DFT results

When the (100) surface plane of YRh₂Ga₂ [P4/nmm, no. 129] (6.3 Å film) is calculated with DFT (LDA), the work function φ is 4.17 eV. When the (100) surface of NbIr2Cu [I4/mmm] (3.9 Å film) is calculated with DFT-HSE06, the work function φ is 4.98 eV. When Al5AsTe2Se2 [Immm] is calculated with DFT-HSE06, the mean atomic volume is 21.5 Å3/atom. When a neutral C vacancy in Nb2CuC [P63/mmc] (32-atom cell) is calculated with DFT-HSE06, the near-Fermi-level density of states (DOS, window half-width ≈ 0.4 eV) is 0.495 states/eV per atom. We ran DFT-r2SCAN on MgHg₂S₃ [Cmc2₁, no. 36] and found that its mean atomic volume is 24.9 Å3/atom. When Y₂PdCu₃Ga₄ [P4̄m2, no. 115] is calculated with DFT-PBEsol, the near-Fermi-level density of states (DOS, window half-width ≈ 0.4 eV) is 0.496 states/eV per atom. We ran DFT-HSE06 on the (110) surface plane of germanium (Ge) [P4₂/mnm, no. 136] (9.2 Å film, hydrogen-capped) and found that its calculated energy gap is 2.16 eV. We ran DFT-r2SCAN on SrPdAg₄ [P6̄m2, no. 187] and found that its length of lattice vector a is 5.611 Å and its unit-cell parameter c is 4.582 Å. We ran DFT-HSE06 on the (112̄0) surface plane of Sc₂PAs [P6₃/mmc, no. 194] (3.8 Å film) and found that its calculated smallest valence-to-conduction band gap at the same k-point is 1.786 eV. We ran DFT-PBEsol on the (010) surface plane of Mn₆Co₅Ga [Cmmm, no. 65] (6.0 Å film) and found that its near-Fermi-level density of states (DOS, window half-width ≈ 0.2 eV) is 1.259 states/eV per atom and its largest local spin magnetic moment μ_spin is 3.248 Bohr magnetons. When the (100) surface of TiIrAl2 [I-4m2] (9.7 Å film) is calculated with DFT-r2SCAN, the near-Fermi-level density of states (DOS, window half-width ≈ 0.2 eV) is 0.577 states/eV per atom. When the Cs_Rb[0] defect in CsRbH₂ [Cmmm, no. 65] (under +1.2% of biaxial strain in the (110) plane, 32-atom cell) is calculated with PBEsol0, the calculated max. energy gap near E_F is 3.995 eV and the calculated ε(lowest unoccupied) − ε(highest occupied) is 3.995 eV. We ran DFT-PBEsol on the Au_Mg defect in Li₂MgBr₄ [Cmmm, no. 65] (1 in 8) and found that its net spin magnetisation per cell is 1 Bohr magnetons and its largest local spin magnetic moment μ_spin is 0.367 Bohr magnetons. When the Ga_Pd defect in δ-Pd₂Al₃ (1 in 12) is calculated with optPBE-vdW, the near-Fermi-level density of states (DOS, window half-width ≈ 0.4 eV) is 0.229 states/eV per atom. When the (110) surface of FePt2Au [P4/mmm] (7.8 Å film) is calculated with DFT-PBEsol, the work function φ is 5.26 eV. When the (10-10) surface of Ni3Sn [P63/mmc] (9.1 Å film) is calculated with HSE03, the calculated energy gap is 0.00 eV. Experiment gives bulk Ni3Sn (P63/mmc) a band gap of 0 eV (metallic, no gap).